compound, symmetry, case, method, remark, result, measured
Zr3MnO, Pm-3m, -, LDA, -, density of states within about 0.2 eV of the Fermi energy 0.909 states/eV per atom; near-EF spin polarization -13.95 %; maximum local spin moment 3.173 μ_B, -
Ga2PtNi3Ca4, Cm, -, r2SCAN, -, average volume per atom 20 Å³ per atom, -
Hf2MoCu, P4/mmm, -, PET-MAD-S 1.6 (machine-learned potential), -, E_form -0.1 eV/atom, -
Sc2S3, R-3c, -, SevenNet-0 (machine-learned potential), -, average volume per atom 21 Å³ per atom, -
Zn2CdMgTe2Se2, C2, -, DD-RSH-CAM, -, theoretical E_gap 2.6 eV, -
Pt2TiZrSi2, P-4m2, ε_biax = -0.8% in the (100) plane, r2SCAN, without LO-TO splitting, highest phonon wavenumber at q = 0 (without LO–TO splitting) 363 cm⁻¹, -
PtMn3, P4mm, -, HSE06, not the ground state, average volume per atom 16 Å³ per atom, PtMn3 (Pm-3m): volume = 14.08 Å³/atom (diffraction)
Mg5ZnTe6, P-31m, +2% uniaxial strain along [0001], PBEsol, -, average volume per atom 26 Å³ per atom, -
Sc2Ge, P63/mmc, -, HSE06, -, average volume per atom 20 Å³ per atom, -
BiVBaO6, P312, -, r2SCAN+D3(BJ), without LO-TO splitting, highest phonon wavenumber at q = 0 (without LO–TO splitting) 676 cm⁻¹, -
ZnCoHf, Cmcm, uniaxially strained by +1.5% along [100], r2SCAN+SOC, -, average volume per atom 15 Å³ per atom, -
AuSbSe2, R-3m, -, PET-OMAD-S (machine-learned potential), -, C11 37.96 GPa; C12 30.18 GPa; C13 50.88 GPa; C33 134.4 GPa; C44 1.41 GPa, -
SiCN2, Pmn21, ε_biax = +1% in the (001) plane, r2SCAN, -, average volume per atom 9 Å³ per atom, -
half-Heusler BiPtEr, -, ε_biax = +2% in the (001) plane, LDA+U+SOC, -, maximum local spin moment 2.799 μ_B, -
MgLaAg2Ga2, P-3m1, -, PET-MAD-S 1.6 (machine-learned potential), -, wavenumber of the lowest-lying optical phonon at the Brillouin zone centre (negative if imaginary) 58.89 cm⁻¹, -
Al4GaN2P3, I-4m2, ε_biax = -3.6% in the (001) plane, r2SCAN, without LO-TO splitting, highest phonon wavenumber at q = 0 (without LO–TO splitting) 653 cm⁻¹, -